Computed values

Q: What does DFT-PBEsol give for KO3Br [R3m] (+3.6% biaxial strain in the (0001) plane, other dimensions held)?
A: The hole mass (harmonic mean over directions) is 2.724 m_e, the energy relative to the unstrained cell is 6.147 meV/atom and the mean in-plane stress, positive in tension is 1.735 GPa.

Task: estimate the DFT-PBE result for ZB InP (uniaxial strain ε = -1.5% along [001]).
Answer: hole mass (harmonic mean over directions) 0.123 m_e
In experiments on unstrained InP (F-43m), the hole mass is 0.4 m_e (averaged).

Task: estimate the DFT-PBEsol result for vacancy-ordered double perovskite Cs2SnCl6 [Fm-3m, #225] (P = 4.5 GPa) (remark: doubtful).
Answer: hole mass (harmonic mean over directions) 1.079 m_e

Q: What does DFT (LDA) give for beta-SiC (uniaxial strain ε = +0.8% along [110])?
A: The hole mass (harmonic mean over directions) is 0.500 m_e, the energy relative to the unstrained cell is 0.914 meV/atom and the uniaxial stress, positive in tension is 3.677 GPa.
Measurements on unstrained SiC (3C, F-43m) find a hole mass of 0.45 m_e.

Q: What does DFT-PBEsol give for MgZnO2 [P-4m2] (+2% biaxial strain in the (100) plane, other dimensions held)?
A: The hole mass (harmonic mean over directions) is 0.775 m_e, the energy relative to the unstrained cell is 7.317 meV/atom and the mean in-plane stress, positive in tension is 5.598 GPa.

Task: estimate the DFT-PBEsol result for ordered Na0.5Li0.5CoO2 [R-3m, #166] (SL with (m, n) = (1, 1)).
Answer: hole mass (harmonic mean over directions) 3.689 m_e, shear modulus (Hill average) 90.72 GPa, Young's modulus (Hill average) 227.8 GPa, elastic constant C11 346.7 GPa, elastic constant C12 105.6 GPa and elastic constant C13 75.77 GPa

Q: What does revTPSS give for Nb4Fe4Sb3As [P-43m]?
A: The hole mass (harmonic mean over directions) is 1.110 m_e and the energy of mixing from NbFeSb and NbFeAs in the F-43m structure is 23.22 meV/atom.

Q: What does DFT-PBEsol give for ordered Mg0.5Hg0.5Se0.5Te0.5 [R3m, #160] (remark: doubtful: the gap is so narrow that the bands may be inverted)?
A: The hole mass (harmonic mean over directions) is 0.078 m_e.

Task: estimate the GLLB-SC result for Cd2SSe [P-4m2] (+2% uniaxial strain along [001]).
Answer: hole mass (harmonic mean over directions) 0.312 m_e

Q: What does PBEsol+D3(BJ) give for BeCdZnTe3 [P3m1, #156]?
A: The hole mass (harmonic mean over directions) is 0.253 m_e.

Q: What does DFT (LDA) give for LiBeSb [P4/nmm, #129]?
A: The hole mass (harmonic mean over directions) is 0.226 m_e.

Task: estimate the rSCAN result for CuAu-ordered In0.5Ga0.5P [P-4m2, #115] (ε_biax = +2% in the (001) plane, all other strains zero).
Answer: hole mass (harmonic mean over directions) 0.177 m_e, energy relative to the unstrained cell 9.483 meV/atom and mean in-plane stress, positive in tension 3.152 GPa

Q: What does PBE+U give for Cu3LaAl2O6 [C2/m]?
A: The hole mass (harmonic mean over directions) is 1.810 m_e.

Q: What does DFT-r2SCAN give for LiAsCl6 [R-3] (remark: doubtful)?
A: The hole mass (harmonic mean over directions) is 2.957 m_e.

Task: estimate the DFT-PBEsol result for GaAl2P2As [I-4m2, #119].
Answer: hole mass (harmonic mean over directions) 0.257 m_e, shear modulus (Hill average) 45.39 GPa, Young's modulus (Hill average) 114.7 GPa, elastic constant C11 150.8 GPa and elastic constant C12 31.81 GPa

Q: What does DFT-r2SCAN give for rock-salt SrSe?
A: The hole mass (harmonic mean over directions) is 0.475 m_e.

Q: What does DFT-PBE give for HfSiC2 [P3m1, #156]?
A: The hole mass (harmonic mean over directions) is 0.926 m_e.

Q: What does WC give for Al2AsSb [P-4m2] (at 3 GPa)?
A: The hole mass (harmonic mean over directions) is 0.202 m_e.

Q: What does DFT (LDA) give for GeS2 [I-42d] (on the lattice of GeSe2) (remark: doubtful: it relaxed to a cell whose proportions differ from the given one's by over 8%)?
A: The hole mass (harmonic mean over directions) is 1.703 m_e.

Task: estimate the TPSS result for cuprite Cu2O (P = 8 GPa).
Answer: hole mass (harmonic mean over directions) 0.332 m_e
Experiment gives Cu2O (cuprite, Pn-3m) at ambient pressure a hole mass of 0.58 m_e.

Q: What does PBEsol+D3(BJ) give for AlBPSb [P3m1, #156] (P = 12 GPa)?
A: The hole mass (harmonic mean over directions) is 0.311 m_e.

Task: estimate the rSCAN result for Li2CN2 [I4/mmm, #139] (P = 6 GPa).
Answer: hole mass (harmonic mean over directions) 1.050 m_e

Task: estimate the DFT (LDA) result for cristobalite-type BPO4 (remark: doubtful).
Answer: hole mass (harmonic mean over directions) 3.575 m_e

Task: estimate the PBE+D3 result for ordered Ga0.5Al0.5N [P3m1, #156] (ε_biax = +2% in the (11-20) plane, all other strains zero).
Answer: hole mass (harmonic mean over directions) 0.552 m_e, energy relative to the unstrained cell 11.97 meV/atom and mean in-plane stress, positive in tension 8.522 GPa

Q: What does DFT-PBE give for antifluorite Li2Se [Fm-3m]?
A: The hole mass (harmonic mean over directions) is 0.582 m_e.

Task: estimate the WC result for half-Heusler TiNiSn [F-43m, #216] (P = 7.5 GPa).
Answer: hole mass (harmonic mean over directions) 0.911 m_e

Task: estimate the DFT-PBEsol result for BeZnS2 [P6_3mc, #186].
Answer: hole mass (harmonic mean over directions) 0.541 m_e, shear modulus (Hill average) 44.81 GPa, Young's modulus (Hill average) 114.5 GPa, elastic constant C11 142.9 GPa and elastic constant C12 57.81 GPa

Task: estimate the DFT (LDA) result for antifluorite Rb2Te (remark: doubtful).
Answer: hole mass (harmonic mean over directions) 1.863 m_e

Task: estimate the DFT-PBE result for zinc-blende AlP (ε_biax = +3% in the (001) plane, all other strains zero).
Answer: hole mass (harmonic mean over directions) 0.321 m_e, energy relative to the unstrained cell 20.59 meV/atom and mean in-plane stress, positive in tension 4.949 GPa

Task: estimate the DFT-PBEsol result for Cs2KLa3S6 [C2/m, #12] (remark: doubtful).
Answer: hole mass (harmonic mean over directions) 0.758 m_e

Task: estimate the PBEsol+D3 result for CsAu [Pm-3m] (-2.4% uniaxial strain along [001]).
Answer: hole mass (harmonic mean over directions) 0.112 m_e

Task: estimate the DFT-PBEsol result for wurtzite ZnSe [P63mc] (at 0.5 GPa).
Answer: hole mass (harmonic mean over directions) 0.260 m_e
As measured, ZnSe (phase not stated) at ambient pressure has a hole mass of 0.6 m_e (300 K, zincblende and wurtzite not distinguished).